Calculated properties

* tetragonal ZnSc$_{2}$GeN$_{4}$ in I-42m: MACE-MPA-0+D3(BJ) (machine-learned potential) cell volume per atom 12.8 Å3/atom
* C16H6F4N2O2 in P21/c, at 4 GPa: r²SCAN+D3(BJ) cell volume per atom 8.7 Å3/atom; vs observed: C16H6F4N2O2 (P21/c) at ambient pressure: volume = 10.29 Å³/atom (100 K, diffraction)
* cubic aluminum nitride in F-43m, at 9 gigapascals: PBEsol cell volume per atom 10.1 Å3/atom; vs observed: AlN (P63mc) at ambient pressure: volume = 10.43 Å³/atom (diffraction)
* 3R-Lu$_{2}$CCl$_{2}$, at 3 gigapascals: PET-MAD-S 1.6+D3(BJ) (machine-learned potential) cell volume per atom 18.7 Å3/atom
* beta-bismuth niobate, -1% biaxial strain parallel to (010): r2SCAN cell volume per atom 13.5 Å3/atom; vs observed: unstrained BiNbO4 (P-1): volume = 13.55 Å³/atom (diffraction)
* rhombohedral Mn$_{2}$Co$_{3}$ in R-3m: r2SCAN cell volume per atom 12.0 Å3/atom
* monoclinic Mg$_{2}$Ru$_{3}$O$_{8}$ in C2/m: PBEsol cell volume per atom 10.7 Å3/atom
* triclinic La$_{2}$PdAuAg$_{4}$ in P1, P1 site ordering, fraction of unlike pairs = 67%: r2SCAN cell volume per atom 21.5 Å3/atom
* PtTa2S4Se2 in C2/m, at 6 GPa: r²SCAN+D3(BJ) cell volume per atom 18.2 Å3/atom
* rhombohedral Cd$_{4}$Zn$_{3}$S$_{6}$Se in R3m: PET-OMat-S+D3(BJ) (machine-learned potential) cell volume per atom 23.1 Å3/atom
* rhombohedral Sr$_{8}$RuIrO$_{12}$ in R-3: r2SCAN cell volume per atom 14.9 Å3/atom
* monoclinic C$_{14}$H$_{24}$N$_{2}$NiO$_{15}$P$_{4}$ in C2/c, at 2 gigapascals: rVV10 cell volume per atom 8.7 Å3/atom; vs observed: C14H24N2NiO15P4 (C2/c) at ambient pressure: volume = 9.56 Å³/atom (293 K, diffraction)
* cubic Na$_{6}$Bi$_{2}$SC$_{4}$O$_{16}$ in Fd-3: PBEsol cell volume per atom 12.9 Å3/atom
* cubic Ta$_{6}$InSn in Pm-3: SevenNet-l3i5 (machine-learned potential) cell volume per atom 19.0 Å3/atom
* tetragonal MnNi$_{5}$Ga$_{2}$ in I4/mmm: PBEsol (remark: not the ground state) cell volume per atom 11.4 Å3/atom
* trigonal Ga$_{3}$AlSe$_{3}$S in P3m1, at 3 gigapascals: r²SCAN+D3(BJ) cell volume per atom 22.1 Å3/atom